compound	space group	case	theory	volume [Å3/atom]	observed
trigonal SnZrS₃Se	No. 156	+1.5% equibiaxial strain in (0001)	rev-vdW-DF2	24	-
monoclinic ordered Hf₀.₅Ti₀.₅MoC₂	No. 12	-	DFT (r2SCAN)	11	-
rhombohedral SnPtY₂O₆	No. 148	-	DFT-PBEsol	14	-
orthorhombic Co₄Nb₂TaTi	No. 38	-0.8% uniaxial strain parallel to [001]	DFT-PBEsol	13	-
tetragonal GaBAs₂	No. 115	pressure: 4 GPa	DFT-PBE	18	-
WMoO6	P4/mmm	at 2.5 GPa	DFT-PBEsol	14	-
monoclinic Ti₃Se₂O₄	No. 5	+3% equibiaxial strain in (001)	DFT-PBE	26	-
Rb2NaCo3F12	C2/m	-	PBE+U	16	-
tetragonal perovskite NbKO₃	-	-2.4% equibiaxial strain in (001)	DFT-PBE	15	unstrained NbKO3 (P4mm): volume 12.98 Å³/atom (diffraction)
monoclinic Mo₂W	No. 12	+1% equibiaxial strain in (001)	DFT-PBEsol	16	-
monoclinic In₂GaBN₄	No. 8	-	GFN1-xTB (tight binding)	13	-
cubic BAs	-	-	DFT (LDA)	13	volume 13.63 Å³/atom (diffraction)
rhombohedral ordered Hf₀.₅Zr₀.₅	No. 166	pressure: 3 GPa	rev-vdW-DF2	22	-
Nb2CB	R-3m	-	SevenNet-l3i5 (machine-learned potential)	12	-
hexagonal WP	No. 187	-	DFT-PBE	15	WP (Pnma): volume 14.39 Å³/atom (diffraction)
tetragonal Bi	No. 129	pressure: 1 GPa	MACE-MPA-0 (machine-learned potential)	34	Bi (R-3m) at ambient pressure: volume 34.99 Å³/atom (4 K, diffraction)
Ti2ZrCN2	P3m1	-1% uniaxial strain along [1-100]	DFT-PBEsol	10	-
Cd3Ga2O6	R3m	-1.5% uniaxial strain along [11-20]	MACE-MPA-0 (machine-learned potential)	14	-
trigonal TiS₂	No. 164	+1.2% equibiaxial strain in (0001)	r2SCAN+rVV10	20	unstrained TiS2 (P-3m1): volume 18.96 Å³/atom (diffraction)
hexagonal MoP	No. 194	-	DFT (LDA)	14	MoP (P-6m2): volume 14.35 Å³/atom (diffraction)
monoclinic GeSi₂O₆	No. 5	+2% equibiaxial strain in (001)	DFT-PBE	14	-
orthorhombic TiBaO₃	No. 38	-0.75% uniaxial strain parallel to [001]	DFT (LDA)	12	unstrained TiBaO3 (Amm2): volume 12.85 Å³/atom (diffraction)
trigonal Si₄C₃Ge	No. 156	pressure: 1.5 GPa	rev-vdW-DF2	13	-
hexagonal LiKSO₄	No. 173	-	DFT-PBE	15	volume 14.12 Å³/atom (diffraction)
cubic Sr	No. 229	-	DFT (r2SCAN)	56	Sr (Fm-3m): volume 56.32 Å³/atom (diffraction)
orthorhombic MoW₂NbS₈	No. 25	+1% equibiaxial strain in (010)	PBE+D3(BJ)	18	-
trigonal K₂GeF₆	-	-	DFT-PBEsol	14	volume 14.13 Å³/atom (diffraction)
monoclinic TiGeSi₄N₈	No. 6	-	PET-MAD-S 1.6 (machine-learned potential)	11	-
monoclinic ZrPb₂GeN₄	No. 8	pressure: 10 GPa	DFT-PBEsol	15	-
rhombohedral Pt₂NaS₃	No. 166	-	DFT-PBEsol	20	-
trigonal ZrSSe	No. 164	-	PET-MAD-S 1.6+D3(BJ) (machine-learned potential)	24	-
trigonal Ga₂NSb	No. 156	-	AM05	19	-